First-principles data

At the HSE06+D3(BJ) level, 3R-tungsten(IV) sulfide (ε_[1$\bar{1}$00] = +2.4%, uniaxial) shows a calculated smallest direct gap of 2.205 eV. Experiment gives unstrained WS2 (3R, R3m) a smallest direct gap of 2.06 eV (77 K, A exciton transition energy, exciton binding not added). At the DFT-PBEsol level, trigonal Sr$_{3}$STe$_{2}$ [#164] shows a calculated smallest direct gap of 2.142 eV. At the optB88-vdW level, HfZr2Se3S3 [P1] shows a calculated smallest direct gap of 1.212 eV. According to DFT-PBEsol, orthorhombic Cd$_{2}$Zn$_{3}$S$_{2}$Se$_{3}$ [#44] (ε_[010] = -2.25%, uniaxial) has a calculated smallest direct gap of 0.949 eV. According to DFT-HSE06, orthorhombic CdZnSeTe [#25] has a calculated smallest direct gap of 1.448 eV. According to DFT-r2SCAN, orthorhombic YTaN$_{2}$O [#26] has a calculated smallest direct gap of 2.383 eV. Measurements on YTaN2O (alloy, Pnma) find a band gap of 2.1 eV (diffuse reflectance). According to B1WC, Sr2TeI2 [P-3m1] has a calculated smallest direct gap of 4.138 eV. At the DFT-HSE06 level, GaAl5P3As3 [Pmm2] (on the lattice of GaAl5P3Sb3) shows a calculated smallest direct gap of 1.966 eV. According to HSE12, lonsdaleite elemental silicon (ε_[0001] = -0.5%, uniaxial) has a calculated smallest direct gap of 1.979 eV, an energy relative to the unstrained cell of 0.362 meV/atom and a uniaxial stress, positive in tension of -1.109 GPa. As measured, unstrained Si (phase not stated) has a smallest direct gap of 3.4 eV (4.2 K, at Γ point). At the DSH level, tetragonal TaAsO$_{5}$ [#129] (-3.6% strain along the [110] axis, no transverse cell relaxation) shows a calculated smallest direct gap of 7.588 eV. At the DD-r2SCANH level, K2NbO4Rb [I-42m] shows a calculated smallest direct gap of 7.367 eV. According to mBEEF, tetragonal ordered CaS$_{0.5}$Se$_{0.5}$ [#115] has a calculated smallest direct gap of 3.949 eV. According to GW (G0W0 from HSE06), rhombohedral MgSc$_{2}$SnO$_{6}$ [#146] has a calculated smallest direct gap of 6.444 eV. According to DD-PBE0, double perovskite strontium aluminum tantalate (at 2 GPa) has a calculated smallest direct gap of 5.769 eV. At the DFT-r2SCAN level, monoclinic K$_{2}$AcLuSe$_{4}$ [#10] shows a calculated smallest direct gap of 2.536 eV. At the PBE0 level, tetragonal LiAgGa$_{2}$S$_{4}$ [#121] shows a calculated smallest direct gap of 3.300 eV.